Formula  Space group  System  measured  Method  Remark  Theoretical smallest valence-to-conduction band gap at the same k-point [eV]
BaPbZr2O6  Pmm2  -2.4% uniaxial strain along [100]  -  PBE  -  3.690
Li$_8$S$_3$O  Pm$\bar{3}$m  (001) in-plane biaxial strain of +2.25%  -  PBE  -  2.918
B2AlP2As  P3m1  +2.4% uniaxial strain along [0001], other dimensions held  -  GW (G0W0@PBE)  -  2.411
MgGeN2  P3m1  at 2 GPa  MgGeN2 (Pna21): band gap = 4.28 eV (film, optical transmittance)  GW (G0W0@PBE)  -  1.420
ordered In$_{0.5}$Ga$_{1.5}$O$_3$  Cm  +1.6% [001] uniaxial strain  In0.5Ga1.5O3 (alloy, monoclinic beta-Ga2O3 type (dominant), C2/m): band gap = 4.55 eV (film)  HSE06@PBE  -  3.289
Mg4SnSiO8  C2/m  -  -  HSE06@PBE  -  4.673
monoclinic Ba$_2$BiSbO$_6$  -  -  -  HSE06@PBE  doubtful: the step to a band edge, which was taken from another method's bands, may not hold here  4.134
ordered InTe$_{0.5}$Se$_{0.5}$  -  ultrathin sheet, biaxial in-plane strain ε = +2.25%  -  HSEsol  -  1.653
GeBi$_2$Se$_2$Te$_2$  Imm2  -  -  HSE06  -  0.336
Ga$_2$AlB$_3$N$_6$  R3  6 GPa  -  r²SCAN+rVV10  -  1.717
CuLi2O2Rb  I4mm, No. 107  -  -  AM05  -  3.027
PbBi$_2$SnO$_6$  R3  (10$\bar{1}$0) in-plane biaxial strain of +2%  -  LDA  -  2.280
ordered Ge$_{0.5}$Si$_{0.5}$O$_2$  P2  at the lattice parameters of SnSiO$_4$  -  BLYP  -  3.751
Ge$_2$SbScSe$_5$  -  ultrathin sheet, biaxial in-plane strain ε = -1%  -  r2SCAN  -  0.844
ZnO  F-43m  -  band gap = 3.27 eV (zinc blende)  r2SCAN  -  1.118
SiO2  I41/amd  -  SiO2 (P42/mnm): optical gap = 8.75 eV (single crystal, 290 K, optical absorption threshold)  WC  -  6.784
BaLaGaO$_4$  I4mm  -  -  HSE06@PBE  -  5.085
ordered In$_{0.75}$Al$_{0.25}$Sb  R3m  -  -  revPBE  -  0.213
Li$_2$TaNbO$_6$  R$\bar{3}$  +3.6% biaxial strain parallel to (0001), zero out-of-plane strain  -  PBE0@PBE  -  5.290
Cd$_2$AsPTe$_6$  Cm  uniaxially strained by +1.5% along [010], zero transverse strain  -  rev-vdW-DF2  doubtful: the gap is so narrow that the bands may be crossed or inverted  0.271
Li2HfWO6  R3  -  -  HSE06@PBE  -  4.952
YAgSTe  Pmm2  +2% biaxial strain parallel to (001), zero out-of-plane strain  -  r2SCAN  -  0.941
ordered Sn$_{0.25}$Si$_{0.75}$C  P3m1  (0001) in-plane biaxial strain of +3%  -  PBE0  -  4.357
stannous fluoride  Fm$\bar{3}$m  at the lattice parameters of PbF$_2$  -  GW (G0W0@PBE)  -  5.101